At the PBE level, TaV$_5$CN$_5$ (space group P3m1) shows a calculated VBM–CBM gap of 0.00 eV.

At the GW (G₀W₀@PBE) level, ordered Ge$_{0.75}$Sn$_{0.25}$O$_2$ (space group P2/m) shows a calculated VBM–CBM gap of 3.13 eV.

According to PBE, Fe$_2$PtPd (space group P4/mmm) (-3% isotropic strain within the (100) plane) has a calculated VBM–CBM gap of 0.00 eV.

According to r2SCAN, hexagonal close-packed Pt has a calculated VBM–CBM gap of 0.00 eV. In experiments on Pt (Fm-3m), the band gap is 0 eV (a metal, no gap).

At the r2SCAN level, rutile SnO2 (space group P42/mnm) (at 8 GPa) shows a calculated VBM–CBM gap of 1.93 eV. Measurements on SnO2 (P42/mnm) at ambient pressure find a band gap of 3.5 eV (approximate).

At the WC level, Ag$_2$Ga$_2$SeS$_3$ (space group P1) (-1.2% isotropic strain within the (001) plane) shows a calculated VBM–CBM gap of 0.00 eV.

At the PBEsol level, HgS (space group P6$_3$mc) (+1.5% isotropic strain within the (0001) plane) shows a calculated VBM–CBM gap of 0.00 eV. When unstrained HgS (hexagonal, P3121) is measured, the band gap is 2.0 eV (300 K).

According to PBEsol, CrFe$_4$B$_2$Si (space group I4/mcm) (P = 10 GPa) has a calculated VBM–CBM gap of 0.00 eV.